DFT results

Experiment gives AlAsO4 (trigonal, P3121) a density of 3.359 g/cm³.
Q: What does HSE06 hybrid DFT give for AlAsO4 [I-4]?
A: The computed lowest direct bandgap is 6.59 eV, the ρ is 2.73 g/cm³ and the decomposition energy (negative if stable) is -123 meV per atom.

Task: estimate the HSE06 hybrid DFT result for Cs₂NaLuCl₆ [P3̄m1, No. 164].
Answer: computed lowest direct bandgap 6.73 eV

Task: estimate the HSE06 hybrid DFT result for K2OsO4 [P-62m].
Answer: computed lowest direct bandgap 2.54 eV

In the lab, YbVO4 (I41/amd) shows a band gap of 3.79 eV (optical absorption).
Task: estimate the r2SCAN meta-GGA result for YbVO₄ (ytterbium orthovanadate) [Cmcm, No. 63].
Answer: computed lowest direct bandgap 0.93 eV

Measurements on AgAlSe2 (I-42d) find a band gap of 2.55 eV (chalcopyrite).
Task: estimate the HSE06 hybrid DFT result for chalcopyrite silver aluminum selenide [I4̄2d, No. 122].
Answer: computed lowest direct bandgap 2.31 eV

Task: estimate the HSE06 hybrid DFT result for Cu₂BeSiTe₄ [I4̄, No. 82].
Answer: computed lowest direct bandgap 1.67 eV

Q: What does r2SCAN meta-GGA give for K₄CrAgSb₂ [Pmma, No. 51]?
A: The computed lowest direct bandgap is 1.01 eV.

Q: What does r2SCANh give for CdS₂O₆ [R3̄, No. 148]?
A: The computed lowest direct bandgap is 5.42 eV, the ρ is 3.48 g/cm³ and the decomposition energy (negative if stable) is 41 meV per atom.

Task: estimate the HSE06 hybrid DFT result for tetragonal double perovskite Sr₂CdWO₆ [I4/m, No. 87].
Answer: computed lowest direct bandgap 4.63 eV

Task: estimate the HSE06 hybrid DFT result for Cs₂CrMoS₄ [C2, No. 5].
Answer: computed lowest direct bandgap 1.37 eV

Task: estimate the r2SCAN+U result for CaV₂SiO₆ [Cc, No. 9].
Answer: computed lowest direct bandgap 0.62 eV

Measurements on PbF2 (Fm-3m) find a band gap of 5.0 eV (CaF2 type, approximate) and a density of 7.79 g/cm³ (fluorite, 300 K, X-ray density).
Task: estimate the r2SCANh result for PbF₂ (lead fluoride) [Fm3̄m, No. 225].
Answer: computed lowest direct bandgap 5.82 eV, ρ 7.88 g/cm³ and decomposition energy (negative if stable) -197 meV per atom

Q: What does HSE06 hybrid DFT give for Sr₂HgPb [Fm3̄m, No. 225]?
A: The computed lowest direct bandgap is 0.34 eV.

Q: What does HSE06 hybrid DFT give for CsInSb2 [C2/m]?
A: The computed lowest direct bandgap is 0.55 eV.

Task: estimate the HSE06 hybrid DFT result for CaYO2(NO2) [Cmm2].
Answer: computed lowest direct bandgap 3.61 eV and ρ 3.29 g/cm³

As measured, LuTaO4 (phase not stated) has a density of 9.75 g/cm³.
Task: estimate the r2SCANh result for LuTaO₄ (lutetium tantalate) [Pnc2, No. 30].
Answer: computed lowest direct bandgap 5.18 eV, ρ 9.39 g/cm³ and decomposition energy (negative if stable) 41 meV per atom